Simulation summary

| crystal | symmetry | case | theory | remark | result | experiment |
|---|---|---|---|---|---|---|
| indium scandium nitride In3ScN4 | Pm | - | HSE06 hybrid DFT | - | calculated band gap 1.55 eV | - |
| Hf3NbO8 | P-4m2 | +1.6% biaxial strain in the (110) plane, other dimensions held | PET-MAD-S 1.6 (machine-learned potential) | - | E_strain 7.823 meV per atom; direction-averaged in-plane stress σ_ip (positive for tension) 6.968 GPa | - |
| Ga6Al2PAs7 | P3m1 | - | GFN1-xTB (tight binding) | - | volume per atom 23.2 Å³ per atom | - |
| tungsten rhenium oxide WReO6 | P4/mmm | at 4 GPa | DFT (PBE) | - | D(E) averaged from about 0.2 eV below to about 0.2 eV above E_F 0.162 states/eV per atom | - |
| zinc-blende BeS | - | - | r2SCAN meta-GGA | - | volume per atom 14.4 Å³ per atom | - |
| In3AlP2As2 | C2 | - | AM05 | doubtful: it includes the strain energy of another functional's geometry | formation energy -0.27 eV/atom | - |
| lithium titanium oxide Li4TiO4 | Cmcm | -1% strain applied along the [001] axis | PBE+U | doubtful: the k-points may have missed a band edge, or a crossing of bands | conduction-band effective mass 2.24 m_0 | - |
| Ru3Ir2Co intermetallic | C2/m | +1% equibiaxial strain in (100) | PET-OMat-S (machine-learned potential) | - | volume per atom 13.8 Å³ per atom | - |
| Sn2STe | Pm | - | DFT (PBEsol) | - | average Sn-site bond length (first coordination sphere) 2.704 angstrom | - |
| barium tin vanadium oxide Ba2SnVO6 | P4/mmm | - | rSCAN | - | D(E) averaged from about 0.2 eV below to about 0.2 eV above E_F 0.183 states/eV per atom; spin polarization P close to the Fermi level 100 %; maximum atom-resolved spin moment 1.044 μB | - |
| tungsten molybdenum telluride WMoTe4 | P-6m2 | at 3 GPa | GW (G₀W₀@PBE) | - | calculated minimum direct energy gap 1.276 eV | - |
| demicheleite-(Cl) (BiSCl) | - | - | DFT-LDA | - | calculated minimum direct energy gap 1.754 eV | band gap = 1.89 eV (experimental value quoted from Springer Materials) |
| LuGaPAs | Pmm2 | -1.6% equibiaxial strain in (010) | PET-OMat-S (machine-learned potential) | without LO-TO splitting | highest Γ-point phonon frequency 301 cm^-1 | - |
| GeC3O8 | C2 | +4.5% equibiaxial strain in (001) | optB88-vdW | - | calculated minimum direct energy gap 4.368 eV | - |
| double perovskite MgLa2TiO6 | - | +2% strain applied along the [100] axis | DFT (PBE) | - | volume per atom 12.6 Å³ per atom | unstrained MgLa2TiO6 (P21/c): volume = 12.10 Å³/atom (diffraction) |
| tantalum niobium ruthenium carbide Ta3Nb3Ru2C4 | P-3m1 | +2% strain applied along the [1-100] axis | DFT (PBE) | - | calculated band gap 0.00 eV | - |
| hafnium tin zirconium telluride HfSnZr2Te8 | - | 2D slab | PET-OMat-S (machine-learned potential) | - | formation energy -0.66 eV/atom | - |
| magnesium titanium oxide Mg3Ti2O7 | Cmc21 | -1.2% equibiaxial strain in (001) | DFT (PBE) | - | hole eff. mass (directional harmonic avg.) 0.997 m_0 | - |
| magnesium cadmium zinc oxide MgCdZn2O4 | Amm2 | - | DFT (PBEsol) | - | volume per atom 13.5 Å³ per atom | - |
| indium gallium arsenide In3GaAs4 | R3m | +1.2% strain applied along the [0001] axis | DFT (PBE) | - | lattice parameter a 4.294 angstrom; length of lattice vector c 42.66 angstrom; mass density 5.220 g/cm^3; mean nearest-neighbor separation 2.612 angstrom; shortest Ga–X distance (X in the first shell) 2.508 angstrom; longest center-to-vertex distance in the Ga coordination polyhedron 2.595 angstrom | - |
| platinum palladium nickel germanide PtPdNi2Ge4 | Pm | -2.4% strain applied along the [010] axis | DFT (PBEsol) | - | volume per atom 14.6 Å³ per atom | - |
| AgCrTaO5 | C2/c | - | PBE+U | - | volume per atom 14.2 Å³ per atom | - |
| Ge2BiSb3S8 | Cm | - | HSE06@PBE | doubtful: the step to a band edge, which was taken from another method's bands, may not hold here | calculated minimum direct energy gap 0.218 eV | - |
| Re4Se5Te3 | P3m1 | - | PBE+D3(BJ) | - | formation energy 0.03 eV/atom | - |
| TiHfGe2Si2 | C2 | - | PET-OMAD-S (machine-learned potential) | - | frequency of the lowest Γ-point optical mode (negative values denote imaginary frequencies) 115.6 cm^-1 | - |
| Cd5Se4Te | I-4m2 | - | Stillinger-Weber (force field) | - | incompressibility 50 GPa | - |
| indium gallium nitride InGa5N6 | Cm | -2% equibiaxial strain in (001) | PET-OMat-S (machine-learned potential) | - | E_strain 9.792 meV per atom; direction-averaged in-plane stress σ_ip (positive for tension) -6.429 GPa | - |
| In2Ga4As5Sb | P3m1 | +2% uniaxial strain along [11-20] | PBE+D3 | - | E_strain 2.505 meV per atom; σ (uniaxial, tension positive) 1.540 GPa | - |
| KAl4O6I | P6/mmm | - | MACE-MPA-0 (machine-learned potential) | - | formation energy -2.42 eV/atom | - |
| zinc-blende GeC | F-43m | - | PET-OMAD-S (machine-learned potential) | - | volume per atom 11.9 Å³ per atom | - |
| Rb3BrI2 | P4/mmm | - | DFT (PBEsol) | - | conduction-band effective mass 0.29 m_0 | - |
| Ti4Mo2CN | P-3m1 | - | DFT (PBE) | - | formation energy -0.61 eV/atom | - |